Computed values

r²SCAN+rVV10 run on As2 Sb4 Se3 (C2/m) finished: magnetic moment per atom = 0.00 μB/atom
G0W0 from r²SCAN (with r²SCAN's spin-orbit coupling added) run on AlTaO4 (Pbcn) finished: smallest direct bandgap in single-shot GW (G₀W₀) with spin–orbit effects = 5.62 eV, calculated G₀W₀+SOC gap difference E_g(direct) − E_g(fundamental) = 0.13 eV
HSE06 run on aluminum arsenide finished: volume per atom = 23.0 Å³/atom; vs experiment: volume 22.67 Å³/atom (diffraction)
r²SCAN run on Fe2Pd5 (C2/c) finished: elongation ratio of the Wulff shape = 1.01, ECS flatness = 1.04, largest {hkl} Wulff area fraction = 18 %, weighted surface energy of the Wulff shape = 1.662 J m⁻², E_form (5 nm NP) = 0.060 eV atom⁻¹, Wulff crystal sphericity = 0.95
r²SCAN run on Ni1 Sc1 Sr1 (Cmcm) finished: magnetic moment per atom = 0.00 μB/atom
HSE06 run on Mg3 N4 Si1 Sr1 (I41/a) finished: calculated smallest direct gap = 4.11 eV
r²SCAN+rVV10 run on tricadmium silicate (P4/nmm) finished: shear modulus of elasticity = 45 GPa, modulus of elasticity = 123 GPa
r²SCAN run on copper magnesium tin selenide (Pmn21) finished: formation energy per atom = -0.61 eV atom⁻¹
HSE06 run on K1 Pt2 Se3 (R-3m) finished: calculated bandgap = 1.56 eV
r²SCAN run on Hg1 Mg7 O64 Zn56 (Cm) finished: theoretical density = 5.52 g/cm³, E_compound − E_competing phases = 16 meV per atom, cohesion energy = 3.91 eV atom⁻¹
r²SCAN run on (20-23)-oriented Al1 Mn3 Nb2 surface (P63/mmc) finished: E_surf = 2.41 J m⁻²
r²SCAN+rVV10 run on (011)-oriented N1 P1 Sc3 surface (Cmcm) finished: E_surf = 1.60 J m⁻²
r²SCAN run on A15 Ta3Au (Pm-3n) finished: bulk modulus K = 214 GPa
r²SCAN run on NbV2C2 (R-3m), interstitial O finished: O–host binding energy for a single guest atom = 2.27 eV, V(host + one O atom) − V(host) = 3.7 Å3, change in total cell magnetisation on addition of one oxygen atom = 0.00 μ_B
r²SCAN run on (001)-oriented Cu1 Ga1 Ti2 surface (P4/mmm) finished: E_surf = 2.17 J m⁻²
r²SCAN+rVV10 run on Sb4 Sc5 Te1 (Immm) finished: magnetic moment per atom = 0.00 μB/atom